Simulation summary

WMoS3O [Amm2] | r²SCAN | mass density: 6.648 g cm⁻³ | average nearest-neighbor distance ⟨d<sub>NN</sub>⟩: 2.205 Å | a-axis lattice constant: 3.143 Å | length of lattice vector b: 8.311 Å | unit cell dimension c: 7.497 Å | average distance from O to its 3 nearest neighbors: 2.078 Å
Zn6SSe5 [P1], neutral Zn vacancy (site 4 of 6), 24-atom cell | PBEsol (remark: doubtful: the moment doesn't fit the electron count, so bands are partly filled on this k-mesh) | calculated largest energy gap near the Fermi level: 1.389 eV | calculated HOMO-LUMO gap: 0.000 eV
orthorhombic K<sub>2</sub>TaNbO<sub>6</sub> [No. 38], neutral native O interstitial, vs. pure elements, 30 atoms/cell | WC (remark: doubtful: it includes the strain energy of another functional's geometry) | defect formation energy: 1.30 eV
orthorhombic In<sub>2</sub>AlSb<sub>2</sub>As [No. 44], (010)-oriented surface, film 19.9 angstroms in thickness | MACE-MPA-0 (machine-learned potential) | surface energy γ: 0.39 J m-2
trigonal Pt<sub>2</sub>Rh [No. 164], (0001)-oriented surface, film 20.4 angstroms in thickness | PBEsol | electronic DOS in a window of about ±0.2 eV centered on the Fermi energy: 1.935 states/eV per atom
monoclinic Sr<sub>2</sub>Pb<sub>2</sub>Bi<sub>2</sub>AsCl<sub>3</sub> [No. 8] | LDA | atomic volume: 29.6 Å3/atom
As3P [Cm] | rSCAN (remark: doubtful: it includes the strain energy of another functional's geometry) | ΔE<sub>mix</sub> vs. Cmce P and Cmce As: 27.63 meV per atom
cubic IrInBi [No. 216] | LDA | a-axis lattice constant: 6.449 Å
orthorhombic Si<sub>3</sub>Ge<sub>2</sub>Sn [No. 44], (010)-oriented surface, film thickness: 4.0 Å, termination: H | PBE | VBM depth below vacuum: 4.57 eV
rhombohedral Al<sub>2</sub>InGaO<sub>6</sub> [No. 146], Mo dopant on an Al site (site 2 of 2), substituted fraction x = 1/8 | AM05 | net μ<sub>spin</sub> per cell: 3 μ_B | largest on-site spin moment: 2.401 μ_B
AlGa2N3 [Imm2], neutral Al vacancy, 30-atom cell | mBJ | calculated largest energy gap near the Fermi level: 1.264 eV | calculated HOMO-LUMO gap: 0.945 eV [observed: AlGa2N3 (alloy, P63mc): band gap = 4.09 eV (film, photoluminescence peak)]
Ba2ZrPbO6 [I4/m] | PBEsol (remark: doubtful) | Debye temperature from elastic constants: 330.9 K
SnPt2S2Se4 [C2] | PBEsol (remark: doubtful) | m<sub>e</sub>*: 0.67 m₀
tetragonal Cd<sub>3</sub>STe<sub>2</sub> [No. 119], (100)-oriented surface, film 4.5 angstroms in thickness | LDA | VBM depth below vacuum: 5.54 eV
SrPtGe3 [I4mm], (100) surface, 9.0 Å film | r²SCAN | work function Φ: 4.05 eV
HfRu, (110) film, about 11 Å thick | PBE | electronic DOS in a window of about ±0.2 eV centered on the Fermi energy: 0.585 states/eV per atom